First-principles data

* Nd2FeCoO6 [P4/mmm], at 5 GPa: DFT (PBEsol) magnetic moment per atom 0.99 μ_B/atom
* Li4LuSc3Te8 [C2/m]: DFT (PBEsol) mean atomic volume 25.1 A^3/atom
* HfZrTiTe₆ [Cm], +2% strain applied along the [010] axis: TPSS DOS within ~0.2 eV of E_F 0.346 states/eV per atom
* Zr₃W₂ [I4/mmm], -0.8% strain applied along the [001] axis: BLYP DOS within ~0.2 eV of E_F 1.457 states/eV per atom
* 3R-molybdenum diselenide, +1% strain applied along the [0001] axis: LDA (VWN) electron effective mass m* 0.57 m_e; vs experimental value: MoSe2 (1H monolayer, P63/mmc): electron mass = 0.8 m_e (monolayer, temperature dependence of Shubnikov-de Haas oscillation amplitude)
* tungsten hexachloride [R3̄]: HSE06+D3 theoretical energy band gap 2.78 eV
* Mg2SiGeP2As2 [P1], P1 order with 50% unlike pairs: HSE06 hybrid DFT theoretical energy band gap 1.89 eV
* Cd4HgSe2Te3 [R3m], +1.2% uniaxial strain along [11-20]: r2SCAN meta-GGA mean atomic volume 32.8 A^3/atom
* Mo₅Ge₃ [I4/mcm], +0.75% strain applied along the [001] axis: PET-OMAD-S (machine-learned potential) energy relative to the unstrained structure 0.769 meV atom⁻¹, σ_uniaxial (tensile > 0) 2.215 GPa
* potassium niobate [Amm2], sheared by +1.5% between the [001] and [100] axes: WC (remark: doubtful) directionally averaged hole effective mass (harmonic mean) 1.621 m_e
* Ti₂AlC MAX phase [P6₃/mmc], uniaxial [0001] strain of +2%, laterally clamped: HSE06 hybrid DFT DOS within ~0.2 eV of E_F 0.240 states/eV per atom, energy relative to the unstrained structure 5.236 meV atom⁻¹, σ_uniaxial (tensile > 0) 5.868 GPa
* ordered Al₀.₅Ga₀.₅N [P3̄m1]: revTPSS theoretical energy band gap 1.93 eV